First-principles data

ZnCs2Si in Cmcm, No. 63 by PBEsol+D3(BJ) (remark: doubtful: it includes the strain energy of another functional's geometry) => E_form -0.01 eV atom⁻¹
gallium niobate (GaNbO4) in C2/m, No. 12 by SCAN (remark: doubtful: it includes the strain energy of another functional's geometry) => E_form -2.51 eV atom⁻¹
CoFe2Cr in I-4m2, No. 119, same cell size and shape as CrFe2Rh by PBEsol (remark: doubtful) => magnetization M 0.86 μB per atom
hexalithium uranate (Li6UO6) in R-3m, No. 166 by PBEsol => theoretical lowest direct bandgap 2.209 eV
Ga2PdPtV2 in P-6m2, No. 187 by HSE06 (remark: not the ground state; doubtful) => DOS within ~0.2 eV of EF 0.557 states/eV per atom
AgRbBr3 in I4/m, No. 87, +3% strain along [100], no Poisson relaxation by PBEsol => avg. NN distance rNN 2.806 Å, distance from rubidium to the closest atom in its first coordination shell 3.673 Å, longest Rb bond length in the first coordination shell 3.911 Å
Y3SiC in Pm-3m, No. 221 by LDA (remark: doubtful: it includes the strain energy of another functional's geometry) => E_form -0.55 eV atom⁻¹
Mg2Sn2PbTe5 in I4mm, No. 107, ε_[110] = +1%, uniaxial by r2SCAN => volume 31.0 Å³/atom
Ag4HfSc5 in P4/mmm, No. 123 by PBEsol => C33 116.2 GPa, C44 52.44 GPa, Hill-averaged Poisson ratio 0.315, longitudinal wave velocity of the polycrystalline aggregate 4.459 km s⁻¹, transverse elastic wave velocity in the polycrystal 2.317 km s⁻¹, Debye temperature ΘD from the average sound velocity 284.9 K
hexagonal titanium diboride, ε_[11-20] = +3.6%, uniaxial by PBEsol => theoretical bandgap energy 0.00 eV; vs observed: unstrained TiB2 (P6/mmm): band gap 0 eV (a metal, no gap)
GaNiSe2 in Pmn2_1, No. 31 by MACE-MPA-0 (machine-learned potential) => energy relative to the ordered I-42d structure 38.67 meV atom⁻¹
orthorhombic tridymite (silicon dioxide) in C222_1, No. 20, +1.6% (010) biaxial strain by r2SCAN => strain energy per atom 0.345 meV atom⁻¹, half-trace of the in-plane stress tensor (compression negative) 0.557 GPa
GaScBr6 in Fm-3m, No. 225, same cell size and shape as YGaBr6 by PBEsol (remark: doubtful: the gap is so narrow that the bands may be inverted) => electron band mass 0.18 m_e
Ag3VS3Te in R3m by PBEsol (remark: doubtful) => mean clamped-ion dielectric constant 7.115, mean long-wavelength refractive index 2.667
GaNiRhLi in F-43m, No. 216 by PET-OMat-S (machine-learned potential) => E_form -0.46 eV atom⁻¹
Ge2Bi2Te5 in P1, No. 1, P1-ordered, unlike-pair fraction 44% by HSE06 => E_form -0.12 eV atom⁻¹; vs observed: Ge2Bi2Te5 (P-3m1): formation enthalpy -210 kJ/mol (powder, 298 K, EMF of concentration cells)